Calculated properties

We ran hybrid DFT (HSE06) on substitutional Ni on the Bi site (next to 3 S) in sulphotsumoite (Bi3Te2S) (substituted fraction x = 1/18) (remark: doubtful: the moment doesn't fit the electron count, so bands are partly filled on this k-mesh) and found that its calculated widest band gap in the vicinity of the Fermi level is 0.279 eV, its calculated HOMO-LUMO gap is 0.000 eV, its total magnetic moment per cell is 1.5 μB and its maximum atom-resolved spin moment is 1.567 μB. When NiWO4 (P2/c) is calculated with HISS (remark: not the ground state), the calculated widest band gap in the vicinity of the Fermi level is 4.546 eV, the calculated HOMO-LUMO gap is 4.546 eV and the maximum atom-resolved spin moment is 1.782 μB. When it is measured, the band gap is 2.97 eV (wolframite) and the ordered moment is 2.25 μB (single crystal, for Ni, single-crystal neutron diffraction).